FePb4 (P4/mcc), with the lattice vectors of FeSn4 | LDA | N(E) within ~0.4 eV of E_F: 0.631 states/eV per atom | highest spin moment of any atom: 0.000 μ_B
Ba4Mg3Cd (P4/mmm) | r²SCAN | calculated bandgap energy: 0.00 eV
As8InPbSi2Zn4 (Amm2) | PBEsol | N(E) within ~0.4 eV of E_F: 0.304 states/eV per atom
Ba2O9Ru3Sr (R-3m), at a pressure of 1.5 GPa | r²SCAN | volume per atom: 13.3 Å³ per atom
Cu2OCl2 (Fddd) | PBEsol | unit cell dimension c: 9.759 angstrom | density ρ: 4.041 g/cc | mean nearest-neighbour distance: 2.061 angstrom; vs observed: a = 7.462, b = 9.603, c = 9.699 Å (diffraction, on the paper's own axes), density 4080 kg/m³
CuGdSTe (R-3m), [0001] axis strained uniaxially by +1% | HSE06 | calculated bandgap energy: 1.73 eV
AuGaNiPd3 (P-6m2) | PET-OMat-S (machine-learned potential) | ΔH_f: -0.19 eV per atom
BaBrSbSr (R3m) | PBEsol | ΔH_f: -1.55 eV per atom